Simulation summary

| Formula | Space group | Case | Functional | Computed electronic band gap [eV] | experiment |
|---|---|---|---|---|---|
| O6 Sn1 Sr2 Ti1 | P4/mbm | - | optB88-vdW | 2.00 | - |
| ferroelectric LiNbO3 | R3c | - | GW (G0W0 from PBE) | 5.02 | optical gap = 3.79 eV |
| GeSiO4 | Pmn21 | (100) surface, 8.4 Å film | HSE06@PBE | 2.91 | - |
| O8 Si2 Sn1 Zr1 | I-4m2 | - | GGA-PBE | 2.57 | - |
| nickel germanide | - | film with its surfaces parallel to the (100) planes, thickness ≈ 8 Å, Si substituted for the outermost Ge | DFT-LDA | 0.00 | - |
| N3 Ti2 Zr1 | I4/mmm | - | GGA-PBEsol | 0.00 | - |
| Mo1 Re1 S8 W2 | Pmm2 | - | revPBE | 0.00 | - |
| Al4 As1 P3 | R3m | - | HSE06@PBE | 2.03 | - |
| Tl2Te5 | I4/m | - | SCAN | 0.35 | - |
| Ag1 F1 S1 Sr1(100) | P4/nmm | 8.1 Å thick film | HSE06@PBE | 1.92 | - |
| Al3 Cu1(010) | R-3m | 7.0 Å thick film | GGA-PBE | 0.00 | - |
| gallium phosphide | - | - | DFT-LDA | 1.45 | band gap = 2.3 eV (zincblende, 300 K) |
| Mo1 S4 W1 | Pmmn | atomically thin sheet, number of layers: 2 | r²SCAN+rVV10 | 1.37 | Mo1 S4 W1 (alloy, P63/mmc): band gap = 2.2 eV (1 layer, 300 K, scanning tunnelling spectroscopy) |
| laurite (ruthenium disulfide) | - | (001)-oriented surface, 11.2 Å thick film | HSE | 1.93 | bulk RuS2 (Pa-3): band gap = 1.3 eV (indirect) |
| RuIr | R-3m | (11-20) surface, 8.1 Å film | r²SCAN | 0.00 | - |
| strontium plumbate | Imma | - | AM05 | 0.51 | SrPbO3 (Pnma): band gap = 1.76 eV (optical) |
| wurtzite zinc selenide(10-10) | - | 10.3 Å thick film | HSE06+D3(BJ) | 2.85 | bulk ZnSe (wurtzite, P63mc): band gap = 2.8 eV |
| α-quartz germanium dioxide | - | - | HSE06@PBE | 5.37 | band gap = 6.6 eV (hexagonal, quartz type) |
| zirconium ruthenium phosphide(010) | Pnma | 3.9 Å thick film | GGA-PBEsol | 0.00 | bulk ZrRuP (C37, Pnma): band gap = 0 eV (a metal, no gap) |
| Hf1 Si2 Ti1(010) | Pmc2_1 | 10.3 Å thick film | optB88-vdW | 0.00 | - |
| silver fluorosulfate | C2/m | atomically thin sheet, 1 layer thick | HSE06@PBE | 4.08 | - |
| Cd3 Mg1 O4 | P-43m | - | RPBE | 0.54 | - |
| MnAs | Pnma | (001) surface, 6.0 Å film | GGA-PBEsol | 0.00 | bulk MnAs (P63/mmc): band gap = 0 eV (metallic, no gap) |
| Ga1 In1 S1 Se1 | R3m | atomically thin sheet, 1 layer thick | PBE+D3(BJ) | 1.36 | - |